Computed values

1. Cd5HgS3Te2Se [Pm]: revPBE+D3(BJ) cell volume per atom 28.5 Å^3/atom
2. MoTe₄W [Cm, no. 8]: r2SCAN+D3(BJ) cell volume per atom 25.7 Å^3/atom
3. L11 CuNi: DFT-PBE cell volume per atom 11.3 Å^3/atom
4. BCa₃N₃ [P4/mmm, no. 123]: DFT-PBE cell volume per atom 14.9 Å^3/atom [measured: volume = 14.78 Å³/atom (diffraction)]
5. VNbSe5 [P2/m]: PET-MAD-S 1.6 (machine-learned potential) cell volume per atom 28.6 Å^3/atom
6. CNb₂S MAX phase [P6₃/mmc, no. 194]: PET-MAD-S 1.6 (machine-learned potential) cell volume per atom 14.0 Å^3/atom
7. Ge₂N₄Sn [P2₁/m, no. 11]: DFT-r2SCAN cell volume per atom 13.7 Å^3/atom
8. Al₂As₃Ga [I4̄m2, no. 119]: MACE-MPA-0 (machine-learned potential) cell volume per atom 23.5 Å^3/atom
9. wurtzite AlP: DFT-PBE cell volume per atom 20.9 Å^3/atom
10. Ge₂N₂O [Cmc2₁, no. 36]: DFT-PBE cell volume per atom 14.3 Å^3/atom [measured: volume = 13.68 Å³/atom (diffraction)]
11. InGaP6O18 [P1]: DFT (LDA) cell volume per atom 12.2 Å^3/atom
12. N₂OSiTi [Cc, no. 9]: MACE-MPA-0+D3(BJ) (machine-learned potential) (remark: doubtful: it relaxed to a cell whose proportions differ from the given one's by over 8%) cell volume per atom 13.4 Å^3/atom
13. α-Sn [Fd3̄m, no. 227]: PET-OMAD-S (machine-learned potential) cell volume per atom 34.8 Å^3/atom [measured: volume = 34.19 Å³/atom (diffraction)]
14. CdO₄Zn₃ [P4̄3m, no. 215]: DFT-PBE cell volume per atom 13.3 Å^3/atom
15. Li₂NbO₆Ta [R3̄, no. 148]: DFT-PBE cell volume per atom 10.8 Å^3/atom
16. FeNi₃ [Fm3̄m, no. 225]: PET-OMat-S (machine-learned potential) cell volume per atom 11.1 Å^3/atom [measured: FeNi3 (Pm-3m): volume = 11.14 Å³/atom (diffraction)]
17. As₂P₄Zn₃ [P4̄3m, no. 215]: DFT-PBE cell volume per atom 20.9 Å^3/atom
18. AlB2-type B₂V [P6/mmm, no. 191]: DFT-PBE cell volume per atom 7.8 Å^3/atom [measured: volume = 7.93 Å³/atom (295 K, diffraction)]
19. Ge₂Si₂WZr [Amm2, no. 38]: PET-OMAD-S (machine-learned potential) cell volume per atom 15.4 Å^3/atom
20. Cd6Te3S2Se [Cm]: DFT-PBEsol cell volume per atom 29.8 Å^3/atom
21. beta-N₄Si₃ [P6₃/m, no. 176]: PET-MAD-S 1.6+D3(BJ) (machine-learned potential) cell volume per atom 10.3 Å^3/atom [measured: volume = 10.40 Å³/atom (295 K, diffraction)]
22. L12 Fe₃Ni [Pm3̄m, no. 221]: EAM (force field) cell volume per atom 10.6 Å^3/atom
23. C₆Hf₃Si₂Ti [P31m, no. 157]: PET-OMAD-S (machine-learned potential) cell volume per atom 13.0 Å^3/atom
24. alpha-cristobalite O₂Si [P4₁2₁2, no. 92]: PBE+D3(BJ) cell volume per atom 13.5 Å^3/atom [measured: volume = 14.36 Å³/atom (301 K, diffraction)]